DFT results

compound, space group, system, theory, volume per atom [A^3/atom], lab value
B1 Ir4 Ni2 Ti2, I4/mmm, -, BEEF-vdW, 13.3, -
IrAu7, Fm-3m, -, DFT (PBEsol), 16.6, -
P1 Rh1 Y1, I41md, -, hybrid DFT (HSE06), 18.3, -
C5H4O3, P21/c, at 6 GPa, MACE-MPA-0+D3(BJ) (machine-learned potential), 8.3, "C5H4O3 (P21/c) at ambient pressure: volume = 9.97 Å³/atom (120 K, diffraction)"
Ag1 F2 H1, R-3m, -, PET-OMat-S+D3(BJ) (machine-learned potential), 14.4, -
Ag1 Zn1 Zr6, Pm-3, -, PET-OMat-S (machine-learned potential), 21.1, -
Ag1 Li1 O4 S1, I-4, -, DFT (PBEsol), 13.8, -
Ba1 Ge1 O8 S2, R-3m, -, MACE-MPA-0 (machine-learned potential), 13.6, -
O6 Sr2 Ti1 W1, C2/m, -0.8% uniaxial strain along [100], DFT (PBEsol), 12.1, -
Au1 In1 O2, R-3m, -, DFT (PBEsol), 14.7, -
In4 N1 Sb3, I222, at 8 GPa, DFT (r2SCAN), 21.7, -
Ba2PtCuSb2, P-6m2, -, hybrid DFT (HSE06), 29.7, -
O2 Se1 Y4, R-3m, -, DFT (PBEsol), 18.9, -
As2 Ge1 Mg2 P2 Si1, P1, P1 order with 50% unlike pairs, PET-OMat-S+D3(BJ) (machine-learned potential), 22.4, -
A15 Nb3Al, Pm-3n, at 3 GPa, WC, 16.9, -
TaPd7, C2/m, -, SevenNet-l3i5 (machine-learned potential), 15.7, -
Al8 Co1 Ni1 Rh6, I4/mmm, -1.5% biaxial strain in the (001) plane, DFT (r2SCAN), 12.6, -
Al5 Cr2 V2, Immm, -, PET-OMat-S (machine-learned potential), 14.1, -
Co1 Sc6 Zn5, Immm, -, DFT (r2SCAN), 17.9, -
N2 O1 Ti3, C2/m, -, MACE-MPA-0 (machine-learned potential), 9.8, -
Sb4N6O, Pnnm, -, hybrid DFT (HSE06), 21.3, -
Al1 O6 Sc1 Zn3, R3m, -0.75% biaxial strain in the (11-20) plane, rigid-ion Morse (force field), 10.9, -
Ta1 Ti4 V2 W2, C2/m, -, MACE-MPA-0 (machine-learned potential), 16.1, -
Ru3 Si2 Zn1, P4/mmm, at 9 GPa, DFT (PBEsol), 12.2, -
Zn4Sn3SiP8, C2, -1.2% biaxial strain in the (001) plane, PET-MAD-S 1.6 (machine-learned potential), 21.3, -
ytterbium oxysulfide, P-3m1, at 6 GPa, hybrid DFT (HSE06), 14.7, -
Cd3 S2 Se1, R3m, -, DFT (r2SCAN), 26.5, -
La2Pt2CuAuZn4, P-4m2, +2.25% uniaxial strain along [110], DFT (PBEsol), 18.9, -
L12 FePd3, Pm-3m, -, hybrid DFT (HSE06), 14.5, -
Ba3 Ga4 Si2, C2/m, -, DFT (PBEsol), 26.9, -
Cd1 Ga4 P4 S1, R3m, +0.75% biaxial strain in the (10-10) plane, hybrid DFT (HSE06), 21.4, -
Hg2 O7 Zn5, I-4m2, -, DFT (PBEsol), 13.1, -